When MgZnSi2As4 [I-4] is calculated with r2SCANh, the calculated direct band gap is 1.93 eV, the calculated band gap with SOC is 1.87 eV, the density is 4.14 g/cm³ and the energy relative to competing phases is 13 meV/atom.
When CrOCl [Pmmn] is calculated with HSE06, the calculated direct band gap is 3.52 eV. In the lab, it shows a band gap of 2.8 eV (bulk).
When AgZn2AlSe4 [I-4] is calculated with HSE06, the calculated direct band gap is 2.09 eV and the calculated band gap with SOC is 1.98 eV.
When Sr2Cu2CoO2S2 [I4/mmm] is calculated with HSE06, the calculated direct band gap is 2.73 eV.
We ran HSE06 on SrMg2(PO4)2 [P21/c] and found that its calculated direct band gap is 6.59 eV, its calculated band gap with SOC is 6.56 eV, its density is 2.98 g/cm³ and its energy relative to competing phases is -2 meV/atom.
When SbAsTeSe2 [R3m] is calculated with HSE06, the calculated direct band gap is 0.53 eV.
When Ca2HfO4 [Pbam] is calculated with HSE06, the calculated direct band gap is 5.48 eV and the calculated band gap with SOC is 5.47 eV.
We ran r2SCANh on CoB2O4 [C2/c] and found that its calculated direct band gap is 3.31 eV, its density is 4.40 g/cm³ and its energy relative to competing phases is 47 meV/atom.
We ran HSE06 on KHoO2 [R-3m] (remark: 4f levels left out) and found that its calculated direct band gap is 5.67 eV and its calculated band gap with SOC is 5.53 eV.
When Ag2GeS3 [Cmc21] is calculated with HSE06, the calculated direct band gap is 1.86 eV, the calculated band gap with SOC is 1.68 eV, the density is 4.69 g/cm³ and the energy relative to competing phases is -8 meV/atom. Experimentally, Ag2GeS3 (Cmc21) has a smallest direct gap of 2.13 eV (powder, UV-vis diffuse reflectance), a band gap of 1.98 eV (optical absorption edge) and a density of 4.82 g/cm³ (orthorhombic, experimental).
When ZrSnO4 [Cmmm] is calculated with HSE06, the calculated direct band gap is 3.96 eV, the calculated band gap with SOC is 3.96 eV, the density is 6.10 g/cm³ and the energy relative to competing phases is 35 meV/atom.
When Ge5Te6 [P-31c] is calculated with HSE06, the calculated direct band gap is 0.85 eV.
When antifluorite K2Te is calculated with HSE06, the calculated direct band gap is 2.99 eV and the calculated band gap with SOC is 2.71 eV.
When RuSi8As8S7 [P1] is calculated with HSE06, the calculated direct band gap is 1.61 eV.
When β-InSe is calculated with HSE06, the calculated direct band gap is 1.20 eV. Experiment gives it a band gap of 1.27 eV (300 K, optical absorption).
We ran HSE06 on CuGe2P3 [Cc] and found that its calculated direct band gap is 1.07 eV, its calculated band gap with SOC is 0.64 eV, its density is 4.34 g/cm³ and its energy relative to competing phases is -23 meV/atom. Measurements on CuGe2P3 (E1, F-43m) find an optical gap of 0.9 eV (powder, 300 K, diffuse reflection). Measurements on CuGe2P3 (phase not stated) find a band gap of 0.9 eV (298 K) and a density of 4.318 g/cm³.
We ran r2SCAN+rVV10 on CdAlSbS [R3m] and found that its calculated direct band gap is 0.64 eV.
When HgGa4As4Se [R3m] is calculated with HSE06, the calculated direct band gap is 0.99 eV.
We ran HSE06 on CaTeO4 [Pbcn] and found that its calculated direct band gap is 4.36 eV and its calculated band gap with SOC is 4.36 eV.
When Ba2ThO4 [Pbca] is calculated with HSE06, the calculated direct band gap is 4.78 eV.
We ran HSE06 on Cu2CdSiTeS3 [Cm] and found that its calculated direct band gap is 1.80 eV and its calculated band gap with SOC is 1.70 eV.
When CaAl2Se4 [Cccm] is calculated with HSE06, the calculated direct band gap is 3.99 eV.
We ran r2SCAN+rVV10 on pyrite-type CdSe2 [Pa-3] and found that its calculated direct band gap is 1.23 eV.
We ran HSE06 on Ga4TeSe3 [P63mc] and found that its calculated direct band gap is 1.44 eV.